First-principles data

Ba2NiSbO6 (space group Fm-3m) by HSE06 -> max abs(m) in Ni atomic spheres 1.44 μB
PdPt₃Sb₂ (space group #12) by r2SCAN -> reflectivity for light of wavelength 450 nm 51 %, reflectivity for light of wavelength 550 nm 55 %, reflectivity for light of wavelength 633 nm 60 %, reflectivity for light of wavelength 650 nm 60 %
KBe2(BO3)F2 (space group R32) by HSE06 -> calculated band gap 8.1 eV [lab value: optical gap 9.7 eV (7 K, lowest)]
Ba2GeN2 (space group Cmce) by HSE06 -> calculated band gap 0.0 eV
ScNi₄Pt (space group #216) by r2SCAN -> Sc 3d projected DOS at the Fermi level (states/eV per Sc atom) 0.42, Ni 3d projected DOS at the Fermi level (states/eV per Ni atom) 1.04, Pt 5d projected DOS at the Fermi level (states/eV per Pt atom) 0.57
Rb₂HgBrCl₃ (space group #71) by r2SCAN+rVV10 -> mean Rb Bader volume 30.1 Å^3, mean Hg Bader volume 19.1 Å^3, mean Br Bader volume 33.9 Å^3, mean Cl Bader volume 36.0 Å^3
C₆H₈Cl₂O₄Pb₂ (space group #14) by r2SCAN+rVV10 -> average Pb Bader charge 1.46 e, average H Bader charge 0.03 e, average C Bader charge 0.56 e, average O Bader charge -1.28 e, average Cl Bader charge -0.70 e
Ba₄In₆Bi₇ (space group #229) by r2SCAN+rVV10 -> average Ba Bader charge 1.24 e, average In Bader charge -0.14 e, average Bi Bader charge -0.59 e
MnRh₄Zn₂Ge (space group #123) by r2SCAN -> E_form -0.5 eV atom⁻¹
Hf4AuC2Bi (space group P-6m2) by r2SCAN -> density of states at the Fermi level 0.56 per eV per atom
HoAlGe (space group #63) by r2SCAN -> mean ε2 over 800–2500 nm (interband only, no Drude term) 24
CrPd₆Au₅ (space group #10) by r2SCAN -> calculated band gap 0.0 eV
PmSmY2N4 (space group P2/m) by r2SCAN -> E_form -1.8 eV atom⁻¹
NaCd₂AlO₄ (space group #121) by r2SCAN -> main component Vzz of the EFG tensor at Al 0.62 ×10²¹ V/m², asymmetry parameter of the electric field gradient at Al 0.00, modulus of the aluminum nuclear quadrupole coupling e²Qq/h 2.19 MHz, highest pure quadrupole resonance frequency of aluminum 0.657 MHz, main component Vzz of the EFG tensor at O -3.96 ×10²¹ V/m², asymmetry parameter of the electric field gradient at O 0.50
ScAg₅Zn₂ (space group #38) by r2SCAN -> number of 3d electrons per scandium atom in filled states 2.0, centroid of the occupied Sc 3d PDOS (EF = 0) -2.06 eV, number of 4d electrons per silver atom in filled states 9.8, centroid of the occupied Ag 4d PDOS (EF = 0) -5.14 eV, number of 3d electrons per zinc atom in filled states 10, centroid of the occupied Zn 3d PDOS (EF = 0) -7.56 eV
K₃MgCl₅ (space group #140) by r2SCAN+rVV10 -> average K Bader charge 0.87 e, average Mg Bader charge 1.71 e, average Cl Bader charge -0.86 e